Q: What does GFN1-xTB (tight binding) give for ordered Ge₀.₂Si₀.₈ (space group R3m, #160)?
A: The calculated largest energy gap near the Fermi level is 0.434 eV and the calculated energy of the lowest unoccupied state relative to the highest occupied state is 0.434 eV.
As measured, Ge0.2Si0.8 (alloy, amorphous) has an optical gap of 1.62 eV (film, hydrogenated (a-Si1-xGex:H), glow discharge).

Task: estimate the DFT-PBE result for ordered Sc₀.₅Ga₀.₅N (space group R3̄m, #166) (under +1% of biaxial strain in the (0001) plane ({111} on the underlying cubic axes)).
Answer: calculated largest energy gap near the Fermi level 1.460 eV and calculated energy of the lowest unoccupied state relative to the highest occupied state 1.460 eV

Q: What does PBE0@PBE give for chlorine replacing fluorine in Rb₂SiF₆ (space group Fm3̄m, #225) (1 in 24)?
A: The calculated largest energy gap near the Fermi level is 8.516 eV and the calculated energy of the lowest unoccupied state relative to the highest occupied state is 8.516 eV.

Q: What does DFT (LDA) give for W₂SSe₂Te (space group P3m1, #156)?
A: The calculated largest energy gap near the Fermi level is 0.654 eV and the calculated energy of the lowest unoccupied state relative to the highest occupied state is 0.654 eV.

Q: What does DFT-HSE06 give for a two-dimensional crystal of BiScSb₂Te₆?
A: The calculated largest energy gap near the Fermi level is 1.245 eV and the calculated energy of the lowest unoccupied state relative to the highest occupied state is 1.245 eV.

Q: What does DFT-HSE06 give for mercury replacing gallium in GaCu₂AlO₄ (space group P3̄m1, #164) (1 in 4)?
A: The calculated largest energy gap near the Fermi level is 1.907 eV, the calculated energy of the lowest unoccupied state relative to the highest occupied state is 0.000 eV, the total spin moment ms of the cell is 1 Bohr magnetons and the largest local magnetic moment (spin contribution) is 0.109 Bohr magnetons.
Experiment gives undoped CuAl0.5Ga0.5O2 (alloy, R-3m) a band gap of 2.84 eV (optical absorption).

Q: What does B3LYP give for InScO₃ (space group P6₃/mmc, #194)?
A: The calculated largest energy gap near the Fermi level is 4.324 eV and the calculated energy of the lowest unoccupied state relative to the highest occupied state is 4.324 eV.

Task: estimate the HSE06@PBE result for ordered Si₀.₅Ge₀.₅ (space group Pmma, #51).
Answer: calculated largest energy gap near the Fermi level 0.917 eV and calculated energy of the lowest unoccupied state relative to the highest occupied state 0.917 eV
In the lab, Si0.5Ge0.5 (alloy, amorphous) shows an optical gap of 1.43 eV (film, hydrogenated a-Si,Ge:H, about 50 at.% Ge, magnetron sputtered, Tauc plot).

Task: estimate the GFN1-xTB (tight binding) result for arsenic replacing sulfur in a sheet of ordered WSe₁.₅S₀.₅ (16.7% As).
Answer: calculated largest energy gap near the Fermi level 1.940 eV and calculated energy of the lowest unoccupied state relative to the highest occupied state 0.000 eV

Q: What does TASK give for antimony replacing arsenic in ordered GaAs₀.₂₅P₀.₇₅ (space group P4̄3m, #215) (1 in 4)?
A: The calculated largest energy gap near the Fermi level is 1.947 eV and the calculated energy of the lowest unoccupied state relative to the highest occupied state is 1.947 eV.
Experimentally, GaAs0.25P0.75 (alloy, F-43m) has a band gap of 2.12 eV (300 K, indirect, single-crystal epitaxial film, optical measurement).

Task: estimate the PBE0@PBE result for Al₄GaP₃As₂ (space group Cm, #8).
Answer: calculated largest energy gap near the Fermi level 2.398 eV and calculated energy of the lowest unoccupied state relative to the highest occupied state 2.398 eV

Q: What does DFT-PBE give for a neutral gallium self-interstitial in Al₂GaInSe₆ (space group P1, #1) (30-atom cell)?
A: The calculated largest energy gap near the Fermi level is 0.500 eV and the calculated energy of the lowest unoccupied state relative to the highest occupied state is 0.000 eV.

Q: What does HSE06+D3(BJ)-ATM give for 2H delafossite CuGaO₂?
A: The calculated largest energy gap near the Fermi level is 2.285 eV and the calculated energy of the lowest unoccupied state relative to the highest occupied state is 2.285 eV.
Experimentally, CuGaO2 (delafossite) has an optical gap of 3.6 eV (direct absorption edge).

Q: What does DFT-PBEsol give for a neutral vacant antimony site in ScGe₂SbTe₅ (space group P3m1, #156) (36-atom cell)?
A: The calculated largest energy gap near the Fermi level is 0.470 eV and the calculated energy of the lowest unoccupied state relative to the highest occupied state is 0.000 eV.

Q: What does DFT-PBE give for a neutral vacant bismuth site (site 2 of 2) in a sheet of GeBi₂Te₄ (under +1% of biaxial strain in its plane, 28-atom cell) (remark: doubtful: the moment doesn't fit the electron count, so bands are partly filled on this k-mesh)?
A: The calculated largest energy gap near the Fermi level is 0.647 eV and the calculated energy of the lowest unoccupied state relative to the highest occupied state is 0.000 eV.

Q: What does DFT-PBEsol give for cubic perovskite CsCdF3 (space group Pm-3m)?
A: The calculated largest energy gap near the Fermi level is 3.110 eV and the calculated energy of the lowest unoccupied state relative to the highest occupied state is 3.110 eV.